Calculated properties

formula	symmetry	system	method	remark	maximum zone-center phonon frequency (no LO-TO splitting) [cm⁻¹]	measured
Zr5Ga	P4/mmm	-	HSE06	without LO-TO splitting	197	-
2H-niobium diselenide	-	+4.5% (0001) biaxial strain	GFN1-xTB (tight binding)	without LO-TO splitting	230	-
hexagonal Zn3S2Te	#186	-	PET-OMAD-S (machine-learned potential)	without LO-TO splitting	330	-
triclinic ordered CaAs0.25P2.75	#1	-1% (100) biaxial strain	GGA-PBEsol	without LO-TO splitting	456	-
Ti2Pt2TlSb	I-42d	-	GGA-PBEsol	without LO-TO splitting	256	-
orthorhombic Al2PSbO8	#65	-	GGA-PBEsol	without LO-TO splitting	866	-
hexagonal lead telluride	#194	+2.4% (11-20) biaxial strain	rev-vdW-DF2	without LO-TO splitting	99	unstrained PbTe (rocksalt, Fm-3m): highest zone-centre phonon = 31.46 cm⁻¹ (296 K, inelastic neutron scattering)
monoclinic ordered CdPbP1.5Sb0.5	#5	lattice fixed to that of Cd2Sn2P3Sb	r²SCAN	without LO-TO splitting	315	-
cubic TiCuCoAl	#216	-	HSE06	doubtful: a missing or small moment may come from starting with too little spin, or none; without LO-TO splitting	317	-
tetragonal B3N2P	#119	-	r²SCAN	without LO-TO splitting	1050	-
TiMnRhSi	F-43m	-	optB88-vdW	without LO-TO splitting	293	-
rhombohedral ScNaS2	#166	-	GGA-PBEsol	without LO-TO splitting	364	-
CuAl2-type iron digermanide	-	+1.6% (110) biaxial strain	SevenNet-0 (machine-learned potential)	without LO-TO splitting	171	-
orthorhombic K2CdTe2	#72	-	GGA-PBEsol	without LO-TO splitting	160	-
trigonal ordered Mg0.25Hg0.75S	#156	-	MACE-MPA-0 (machine-learned potential)	without LO-TO splitting	308	-
cubic Ba2RuTlO6	#225	-	GGA-PBEsol	not the ground state; without LO-TO splitting	719	-